Simulation summary

Formula & Space group & System & Method & V/N [Å³/atom] & experimental value \\
\hline
yttrium metaborate & C2 & non-spin-polarized & r2SCAN & 12 & - \\
Cs2AgCuF5 & I4mm & - & r2SCAN & 19 & - \\
α-Zr2N2S & - & - & LDA & 14 & volume 14.43 Å³/atom (diffraction) \\
Rb2Si2C8O5 & R3 & - & r²SCAN+rVV10 & 14 & - \\
bismuth zinc titanate & P1 & - & r²SCAN+rVV10 & 13 & - \\
KCuAu4S3 & Ibam & - & r²SCAN+rVV10 & 22 & - \\
beryllium fluoride & I-4m2 & - & r2SCAN & 18 & BeF2 (P6222): volume 12.43 Å³/atom (diffraction) \\
Cs3AuF4 & Pm-3m & - & r2SCAN & 24 & - \\
CsPdGaSe3 & Cmcm & - & r²SCAN+rVV10 & 33 & - \\
Pd2CuSn & I4/mmm & - & r2SCAN & 15 & - \\
H6Si2O & P21 & - & r²SCAN+D3 & 11 & H6Si2O (P212121): volume 13.08 Å³/atom (diffraction) \\
K3SiCl6 & P-1 & - & r²SCAN+rVV10 & 31 & - \\
MnAlF5 & Cmcm & - & r²SCAN+U & 12 & volume 12.03 Å³/atom (diffraction) \\
LiZrRuSb & F-43m & - & PBE & 17 & - \\
Ba122 & I4/mmm & - & r²SCAN+rVV10 & 21 & volume 20.43 Å³/atom (293 K, diffraction) \\
Cr(AsF6)F2 & C2/c & - & r²SCAN+U+rVV10 & 16 & - \\
Ra2NbMoO6 & Fm-3m & - & r2SCAN & 14 & - \\
aluminum fluoride & P6_322 & - & r2SCAN & 10 & AlF3 (R-3c): volume 10.92 Å³/atom (diffraction) \\
Gd6FeTe2 & P-62m & - & r2SCAN & 28 & - \\
NaAcTe2 & Fm-3m & - & PBE & 32 & - \\
Rb2BaBr4 & I-42d & - & r²SCAN+rVV10 & 35 & - \\
Ba2MgTeO6 & Fm-3m & - & r²SCANh & 13 & - \\
LiCrSe2 & Fd-3m & - & PBE & 19 & - \\
3R-copper gallium oxide & - & - & r²SCAN+rVV10 & 11 & volume 11.32 Å³/atom (diffraction) \\
Gd3CuSi3 & Imm2 & - & r2SCAN & 21 & - \\
bismuth oxytelluride & I4/mmm & - & r²SCAN+D4 & 20 & - \\
Ba4Fe2O7 & C2/m & - & r²SCAN+U & 17 & - \\
Y3Al11 & Immm & - & PBE & 20 & - \\
Fe3Al2Si3 & P-1 & - & r²SCAN+rVV10 & 12 & volume 12.54 Å³/atom (293 K, diffraction) \\
NbI4 & Cmc21 & - & r²SCAN+rVV10 & 36 & - \\
CsPaO3 & Pm-3m & - & HSE06 & 17 & - \\
C5H7S2Cl & P2_1/m & - & r²SCAN+D4 & 11 & - \\